Ti₃SiC₂ (titanium silicocarbide) (P6₃/mmc) by RPBE => net spin moment 0.00 μ_B/atom
Mn2Al3Si3O11(OH)3 (P21/m) by optB88-vdW (remark: in its own antiferromagnetic order) => net spin moment 0.00 μ_B/atom
rutile ferrous fluoride by revPBE+D3 (remark: D3 may have made this false; in its own antiferromagnetic order) => net spin moment 0.00 μ_B/atom; vs experimental value: FeF2 (amorphous): saturation moment per atom = 1.3 μB (film, approximate; saturated at high field, below 21 K, magnetization)
NaCl-type ytterbium monophosphide by PBE+D3 => net spin moment 0.00 μ_B/atom
red bronze KMo3O9 (C2/m) by B3LYP => net spin moment 0.00 μ_B/atom
Fe2Ge3 (P-4c2) by AM05 => net spin moment 0.00 μ_B/atom
KEuGeS₄ (P2₁) by r2SCAN0 => net spin moment 0.86 μ_B/atom
Tl2CeP2S7 (P21/c) by PBEsol (remark: in its own antiferromagnetic order) => net spin moment 0.00 μ_B/atom
delta-vanadium mononitride by r2SCAN+D4 (remark: in its own antiferromagnetic order) => net spin moment 0.00 μ_B/atom
Cu2MnIn (Fm-3m) by HSE06+D3 => net spin moment 1.08 μ_B/atom; vs experimental value: saturation moment per atom = 1 μB (moment per Mn)
B19 TiPd (Pmma) by BEEF-vdW => net spin moment 0.00 μ_B/atom
manganese(II) metasilicate clinopyroxene by revTPSS (remark: in its own antiferromagnetic order) => net spin moment 0.00 μ_B/atom
spinel FeV₂O₄ by HSEsol => net spin moment 1.14 μ_B/atom; vs experimental value: saturation moment per atom = 0.279 μB (spinel, 4.2 K)
brown phase BaNd₂CuO₅ by r²SCAN (remark: 4f moments left out) => net spin moment 0.11 μ_B/atom
rhodochrosite (MnCO3) (R-3c) by r2SCAN+D4 (remark: in its own antiferromagnetic order) => net spin moment 0.00 μ_B/atom
szomolnokite (FeSO4·H2O) (C2/c) by vdW-DF2 (remark: in its own antiferromagnetic order) => net spin moment 0.00 μ_B/atom
Ce-Pt compound CePt (Cmcm) by revPBE+D3 => net spin moment 0.24 μ_B/atom
manganese niobium oxide (Mn₄Nb₂O₉) (P3̄c1) by r2SCANh (remark: in its own antiferromagnetic order) => net spin moment 0.00 μ_B/atom
2-manganese tetraphosphide by RPBE => net spin moment 0.00 μ_B/atom
orthoferrite TmFeO₃ by r2SCAN+rVV10 (remark: in its own antiferromagnetic order; 4f moments left out) => net spin moment 0.00 μ_B/atom
pyrophanite (manganese(II) titanate) (R3̄) by r2SCAN+D3 (remark: D3 may have made this false; in its own antiferromagnetic order) => net spin moment 0.00 μ_B/atom
SrFe₂As₂ (strontium iron arsenide) (I4/mmm) by revPBE (remark: in its own antiferromagnetic order) => net spin moment 0.00 μ_B/atom
tetragonal pentamolybdenum trisilicide by r2SCAN0 => net spin moment 0.14 μ_B/atom
Cs₂CuCl₄ (cesium tetrachlorocuprate(II)) (Pnma) by HSE06+D3 => net spin moment 0.07 μ_B/atom; vs experimental value: Cs2CuCl4 (I4/mmm): saturation moment per atom = 0.1457 μB (along c, 2 K, magnetometry)
LuFeO₃ orthoferrite by r2SCAN+D3 (remark: in its own antiferromagnetic order) => net spin moment 0.00 μ_B/atom; vs experimental value: saturation moment per atom = 0.0108 μB (orthoferrite, in a saturating field, weak ferromagnetic moment of canted antiferromagnet)
gamma-TiAl (P4/mmm) by HSE06+D3 (remark: in its own antiferromagnetic order) => net spin moment 0.00 μ_B/atom
rock-salt europium(II) telluride (Fm3̄m) by r2SCANh (remark: in its own antiferromagnetic order) => net spin moment 0.00 μ_B/atom
Ni₂SiO₄ (nickel(II) orthosilicate) (Fd3̄m) by rVV10 (remark: in its own antiferromagnetic order) => net spin moment 0.00 μ_B/atom
VOCl (vanadium(III) oxide chloride) (Pmmn) by revPBE (remark: it relaxed far from the starting structure) => net spin moment 0.67 μ_B/atom
Fe2GeO4 (Fd-3m) by HSE06+D3 (remark: D3 may have made this false; in its own antiferromagnetic order) => net spin moment 0.00 μ_B/atom
K2FeGe3Se8 (P21) by revPBE (remark: it relaxed far from the starting structure) => net spin moment 0.00 μ_B/atom
millerite (nickel monosulfide) by PBE+D3 (remark: D3 may have made this false) => net spin moment 0.00 μ_B/atom